Computed values

ZrHf2SSe5 in P3m1, uniaxially strained by -0.5% along [11-20] by rVV10 (remark: without LO-TO splitting) => highest zone-center phonon 301 cm-1
ordered In0.4Al0.6As0.8Sb0.2 in R3m by DFT-PBEsol (remark: without LO-TO splitting) => highest zone-center phonon 369 cm-1
CsLi2Sb in Fm-3m by SevenNet-l3i5 (machine-learned potential) (remark: without LO-TO splitting) => highest zone-center phonon 153 cm-1
Sr2AgZn in Fm-3m by DFT-PBEsol (remark: without LO-TO splitting) => highest zone-center phonon 126 cm-1
KSnH in Ama2 by DFT-PBEsol (remark: without LO-TO splitting) => highest zone-center phonon 1469 cm-1
In3Ga2Tl2P7 in R3m by GFN1-xTB (tight binding) (remark: without LO-TO splitting) => highest zone-center phonon 350 cm-1
ruthenium monosilicide in P4/nmm by DFT-PBEsol (remark: without LO-TO splitting) => highest zone-center phonon 417 cm-1
dititanium nitride in P-3m1, [11-20], [1-100] shear strain component = +3.6% by DFT-r2SCAN (remark: without LO-TO splitting) => highest zone-center phonon 605 cm-1
ZrSn3Se8 in R-3m by DFT (LDA) (remark: without LO-TO splitting) => highest zone-center phonon 244 cm-1
Ca2SnS3 in P-3m1 by optB88-vdW (remark: without LO-TO splitting) => highest zone-center phonon 299 cm-1
BaNi2As2 in P-3m1 by DFT-PBEsol (remark: without LO-TO splitting) => highest zone-center phonon 287 cm-1 [experimental value: BaNi2As2 (tetragonal ThCr2Si2-type, I4/mmm): highest zone-centre phonon = 235.2 cm⁻¹ (single crystal, 300 K, polarised Raman scattering)]
FePt2Sb in I4/mmm by SevenNet-l3i5 (machine-learned potential) (remark: without LO-TO splitting) => highest zone-center phonon 184 cm-1
VCrIr3Fe3 in P-6m2 by DFT-r2SCAN (remark: doubtful; without LO-TO splitting) => highest zone-center phonon 251 cm-1
B2 MnZn, with the lattice vectors of MnAl by DFT-HSE06 (remark: without LO-TO splitting) => highest zone-center phonon 216 cm-1
BaCuGe3 in I4mm by rev-vdW-DF2 (remark: without LO-TO splitting) => highest zone-center phonon 185 cm-1
RhSn2 in Fm-3m by N12 (remark: without LO-TO splitting) => highest zone-center phonon 164 cm-1
LuTaS4 in C2/c, uniaxially strained by +0.5% along [001] by DFT-r2SCAN (remark: without LO-TO splitting) => highest zone-center phonon 439 cm-1
KGaSnSeS3 in P1, with the lattice vectors of KGaGeSeS3 by DFT-PBEsol (remark: without LO-TO splitting) => highest zone-center phonon 360 cm-1
LaHfN2 in R-3m by DFT-HSE06 (remark: without LO-TO splitting) => highest zone-center phonon 576 cm-1
oxalic acid in P2_1/c by r²SCAN+D3(BJ) (remark: without LO-TO splitting) => highest zone-center phonon 2889 cm-1
Pt3TeS5 in Cm, uniaxially strained by -3% along [010] by rVV10 (remark: without LO-TO splitting) => highest zone-center phonon 331 cm-1
KAgSiF6 in P312 by PET-MAD-S 1.6 (machine-learned potential) (remark: without LO-TO splitting) => highest zone-center phonon 695 cm-1
ordered CuSn0.5Si0.5O3 in Pmm2 by HISS (remark: not the ground state; without LO-TO splitting) => highest zone-center phonon 1029 cm-1
YNi2Zn in R-3m by DFT-HSE06 (remark: without LO-TO splitting) => highest zone-center phonon 249 cm-1